Computed values

- Bi2Te2O, sheet: PBE+D3 (remark: doubtful) E_vac − E_CBM 3.96 eV
- hexagonal ordered In0.5Ga0.5S (#187), external pressure of 1 GPa: PBE+D3(BJ) a-axis lattice constant 3.706 angstrom, lattice parameter c 15.59 angstrom, ρ_calc 4.454 g/cm^3, mean nearest-neighbor separation 2.432 angstrom, d_min(S–first shell) 2.372 angstrom, maximum first-shell bond length around sulfur 2.493 angstrom
- gahnite (zinc aluminate): GGA-PBE CBM effective mass 0.34 m₀
- trigonal Zr2HfN3 (#164): PET-MAD-S 1.6 (machine-learned potential) average volume per atom 12.0 Å³/atom
- tetragonal ZrZnCu2S4 (#121): DFT-LDA (remark: doubtful) reciprocal of the direction-averaged inverse hole effective mass 2.082 m₀
- cubic In4ZnMgO8 (#216): BLYP (remark: doubtful: it includes the strain energy of another functional's geometry) formation energy per atom -1.80 eV per atom
- monoclinic ordered TiSi0.75Ge0.25 (#10), biaxially strained by +2% in the (100) plane: r²SCAN average volume per atom 15.1 Å³/atom
- cubic AgRbF3 (#221), optimized from a Cmmm geometry: DFT-LDA average volume per atom 15.4 Å³/atom; vs experiment: AgRbF3 (I4/mcm): volume 16.94 Å³/atom (diffraction)
- AlB5P6 (P-62m), at 2 GPa: PBE+D3(BJ) average volume per atom 15.5 Å³/atom
- hexagonal InHg (#187): r²SCAN (remark: doubtful) mean carrier speed at the Fermi energy 12.50 10⁵ m/s
- trigonal Mo2W2TaC5 (#156), [1-100], [0001] shear strain component = +3%: r²SCAN density of electronic states g(E) within roughly 0.2 eV on either side of the Fermi level 0.267 states/eV per atom
- monoclinic Ni3Pt4CoSi8 (#6), uniaxial [001] strain of +2.4%: GGA-PBE average volume per atom 13.8 Å³/atom
- MgInAlO4 (R3m), +2% uniaxial strain along [1-100]: HSE calculated direct gap Eg,dir 4.446 eV
- MoCo (P4/mmm): GGA-PBE average volume per atom 13.0 Å³/atom
- R8 silicon (#148): DFT-LDA calculated energy band gap 0.00 eV; vs experiment: Si (phase not stated): band gap 1.12 eV (298 K, indirect, bulk)
- rhombohedral MgCaOS (#160), external pressure of 5 GPa: HSE06@PBE calculated direct gap Eg,dir 3.425 eV